Simulation summary

PET-OMATPES (a learned potential that was trained on r²SCAN), at its own relaxed structure and not DFT's predicts that TaCl5 [C2/m] has a formation energy of -1.58 eV/atom. Measurements on it find a formation enthalpy of -859 kJ/mol (monoclinic, 298 K).
r²SCAN+D4 predicts that β-MgMoO4 has a formation energy of -2.53 eV/atom. In experiments on it, the formation enthalpy is -341.2 kcal/mol (298 K, EMF).
HSE06 gives δ-YH2 a formation energy of -0.78 eV/atom. As measured, YH2 (Fm-3m) has a formation enthalpy of -226 kJ/mol.
HSE06, corrected for spin-orbit coupling gives skutterudite IrSb3 a formation energy of -0.49 eV/atom. Experimentally, IrSb3 (Im-3) has a formation enthalpy of -182 kJ/mol, or -0.4716 eV/atom (powder, high-temperature direct synthesis calorimetry).
BEEF-vdW, with its ensemble's spread gives HgCl2 [Pnma] a formation energy of -0.70 eV/atom. Measurements on HgCl2 (Pnma) find a formation enthalpy of -224.3 kJ/mol (orthorhombic).
rev-vdW-DF2 predicts that cesium dysprosium zinc telluride (CsDyZnTe3) [No. 63] has a formation energy of -1.11 eV/atom.
PBE0 gives perovskite YbFeO3 a formation energy of -2.60 eV/atom.
HSE06 predicts that YAlO3 [Pnma] has a formation energy of -3.47 eV/atom. As measured, it has a formation enthalpy of -1813.4 kJ/mol (perovskite, 298 K).
rev-vdW-DF2 gives blue gold (AuIn2) a formation energy of -0.22 eV/atom. Experimentally, it has a formation enthalpy of -18 kcal/mol, or -0.26 eV/atom (298.15 K).
rev-vdW-DF2 gives A-type Pr2O3 [P-3m1] a formation energy of -3.46 eV/atom. When it is measured, the formation enthalpy is -1810 kJ/mol, or -3.752 eV/atom (powder, 298.15 K, assessed solution calorimetry).
optB86b-vdW predicts that orthorhombic BiTaO4 has a formation energy of -2.38 eV/atom.
BLYP predicts that kagome Fe3Sn2 has a formation energy of 0.14 eV/atom.
HSE06 predicts that calcium copper oxide (Ca2CuO3) [No. 71] has a formation energy of -2.23 eV/atom.
r²SCAN0 gives CsCdAuS2 [Cmme] a formation energy of -0.94 eV/atom.
r²SCAN+D4 gives BiO(IO3) [No. 29] a formation energy of -0.84 eV/atom.
revTPSS gives rutile NiF2 [P42/mnm] a formation energy of -1.69 eV/atom. When it is measured, the formation enthalpy is -652 kJ/mol (rutile).